First-principles data

Formula  Symmetry  System  Theory  Remark  Result  measured
tetragonal RuFe2ZnC  P4/mmm  -  PBEsol  -  unit cell dimension a 3.765 Å; cell parameter along the c axis 3.967 Å; density ρ 8.570 g cm⁻³; average distance from each atom to its closest neighbor 2.058 Å; smallest first-neighbour distance of carbon 1.882 Å; maximum distance from C to its first-shell neighbors 1.983 Å  -
Zr3TiSe2Te6  P2/m  -  r²SCAN+rVV10  -  unit cell dimension a 9.452 Å; unit-cell parameter b 3.892 Å; cell parameter along the c axis 9.507 Å; density ρ 5.911 g cm⁻³; average distance from each atom to its closest neighbor 2.765 Å; conventional-cell β 90.73 deg  -
monoclinic Au6CuAl2  C2/m  -  r2SCAN  -  unit cell dimension a 10.23 Å; unit-cell parameter b 4.722 Å; density ρ 14.64 g cm⁻³; average distance from each atom to its closest neighbor 2.612 Å; conventional-cell β 127.3 deg; smallest first-neighbour distance of aluminum 2.563 Å  -
wolframite-type InVO4  P2/c  +2.4% biaxial strain in the (001) plane  r2SCAN  -  unit cell dimension a 4.858 Å; unit-cell parameter b 5.771 Å; cell parameter along the c axis 4.853 Å; density ρ 5.611 g cm⁻³; average distance from each atom to its closest neighbor 1.845 Å; smallest first-neighbour distance of oxygen 1.752 Å  unstrained InVO4 (phase not stated): density 4.61 g/cm³ (crystalline phase)
D022 VPt3  I4/mmm  under uniaxial strain of -2% in the [001] direction  r2SCAN  -  unit cell dimension a 3.891 Å; cell parameter along the c axis 7.753 Å; density ρ 18.00 g cm⁻³; average distance from each atom to its closest neighbor 2.746 Å; smallest first-neighbour distance of platinum 2.746 Å; maximum distance from Pt to its first-shell neighbors 2.752 Å  unstrained VPt3 (I4/mmm): a = 3.861, c = 7.824 Å (diffraction)
tetragonal Nb2MnFeIr2Al2  P-4m2  (001) in-plane biaxial strain of +1.5%  PBEsol  -  unit cell dimension a 4.344 Å; cell parameter along the c axis 5.976 Å; density ρ 10.82 g cm⁻³; average distance from each atom to its closest neighbor 2.634 Å; smallest first-neighbour distance of iron 2.631 Å; maximum distance from Fe to its first-shell neighbors 2.634 Å  -
trigonal Ag8CuSn3  P3m1  pressure: 0.5 GPa  r²SCAN+D3(BJ)  doubtful: the k-mesh, or the interpolation on it, may be too coarse  unit cell dimension a 3.027 Å; cell parameter along the c axis 28.36 Å  -
Ti4O5  I4/m  +1% biaxial strain in the (001) plane  r2SCAN  -  unit cell dimension a 6.662 Å; cell parameter along the c axis 4.124 Å; density ρ 4.925 g cm⁻³; average distance from each atom to its closest neighbor 2.042 Å; smallest first-neighbour distance of titanium 2.015 Å; maximum distance from Ti to its first-shell neighbors 2.142 Å  unstrained TiO1.25 (I4/m): a = 6.594 Å (ordered tetragonal superstructure, long annealed at 700 and 400 C)